{"compound": "chalcopyrite silver gallium telluride", "method": "OFR2", "formation enthalpy [eV/atom]": -0.28, "observed": "formation enthalpy -140.2 kJ/mol"}
{"compound": "Cu2MgSiS4", "space_group": "Pmn21", "method": "revPBE", "volume [Å³ per atom]": 19.6, "observed": "volume 18.83 Å³/atom (293 K, diffraction)"}
{"compound": "YAG (YAG)", "method": "LDA", "volume [Å³ per atom]": 10.5, "observed": "volume 10.82 Å³/atom (296 K, diffraction)"}
{"compound": "triuranium silicide (U3Si)", "space_group": "I4/mcm", "method": "rVV10", "formation enthalpy [eV/atom]": -0.27, "observed": "formation enthalpy -22 kcal/mol (298 K)"}